When marcasite-type ruthenium diarsenide in #58 is calculated with GGA-PBE, the volume is 17.2 Å³/atom. As measured, RuAs2 (Pnnm) has a volume of 16.61 Å³/atom (diffraction).

We ran MS2 on brannerite-type magnesium metavanadate in #12 and found that its volume is 11.2 Å³/atom. When it is measured, the volume is 11.28 Å³/atom (diffraction).